formula  space group  system  experimental value  method  result
rhombohedral CdIn4P4Se  #160  -  -  PET-MAD-S 1.6 (machine-learned potential)  Voigt–Reuss–Hill shear modulus 26.40 GPa; E_VRH 69.25 GPa; C11 103.5 GPa; C12 43.04 GPa; C13 36.28 GPa; C33 112.3 GPa
orthorhombic La3Cu  #62  +0.75% (001) biaxial strain  -  PBEsol  average DOS within approximately ±0.4 eV of the Fermi level 1.309 states/eV per atom; strain-induced change in total energy 0.573 meV atom⁻¹; average in-plane normal stress (+ tensile, − compressive) 0.435 GPa
tetragonal Sc2YAlN4  #99  -  -  HSE06  computed band-gap energy 1.04 eV
trigonal Ag7In2  #164  -  -  r2SCAN  average DOS within approximately ±0.2 eV of the Fermi level 0.271 states/eV per atom
tetragonal MnRu5Ga4  #123  in the unit cell of MnCo5Ga4  -  MACE-MPA-0 (machine-learned potential)  C44 184.7 GPa; Poisson's ratio from the Hill-averaged bulk and shear moduli 0.328; speed of sound (longitudinal, polycrystalline) 7.210 km/s; vt (polycrystal) 3.648 km/s; Debye temperature derived from elastic moduli 532.6 K
hexagonal PtNi3Si2  #187  under 3 GPa  -  HSE06  average DOS within approximately ±0.2 eV of the Fermi level 0.332 states/eV per atom
tetragonal MoCo4Al5  #123  +2.4% (001) biaxial strain, out-of-plane dimension fixed  -  PBEsol  average DOS within approximately ±0.2 eV of the Fermi level 0.711 states/eV per atom; strain-induced change in total energy 17.75 meV atom⁻¹; average in-plane normal stress (+ tensile, − compressive) 9.333 GPa
PrAgAl3  I4mm  -  -  PBEsol  cell volume per atom 20.0 Å³ per atom
HfZrV2S4Se4  C2/m  -  -  r²SCAN+rVV10  average DOS within approximately ±0.4 eV of the Fermi level 0.343 states/eV per atom; spin polarization near EF 72.02 %; largest single-site spin moment (m_max) 1.383 μB
rock-salt GaTe  -  uniaxial [001] strain of -0.75%  unstrained GaTe (C2/m): volume = 29.94 Å³/atom (diffraction)  r2SCAN  cell volume per atom 25.1 Å³ per atom
CdCN2  R-3m  -1.6% biaxial strain in the (0001) plane  unstrained CdCN2 (R-3m): a = 3.532, c = 14.555 Å (diffraction)  HSE06  lattice parameter a 3.520 Å; c 14.67 Å; mass density 4.824 g/cm^3; average distance from each atom to its closest neighbor 1.511 Å; shortest center-to-vertex distance in the N coordination polyhedron 1.224 Å; first-shell N bond distance (max.) 1.224 Å
Zr2Si  I4/mcm  +1.5% uniaxial strain along [001]  unstrained Zr2Si (I4/mcm): volume = 19.39 Å³/atom (diffraction)  rMS-RPBEl  cell volume per atom 19.6 Å³ per atom